Q: What does HSE06 give for MgIn₂HfN₄ (P2/m, #10)?
A: The theoretical minimum direct band gap is 3.160 eV, the hole effective mass (harmonic mean over directions) is 0.463 m_0 and the optical transition energy (median) is 7.027 eV.

In experiments on TeO2 (alpha-TeO2 (paratellurite), P41212), the smallest direct gap is 3.79 eV (powder, diffuse reflectance spectroscopy).
Q: What does rev-vdW-DF2 give for tellurium(IV) oxide (C2/c, #15)?
A: The theoretical minimum direct band gap is 3.323 eV.

Q: What does HSE06+D3(BJ) give for ScAlTe₃ (Cmc2₁, #36)?
A: The theoretical minimum direct band gap is 1.383 eV.

Task: estimate the TM result for BeCdSiO₄ (I4̄, #82) (on the lattice of BeCdGeO4).
Answer: theoretical minimum direct band gap 3.106 eV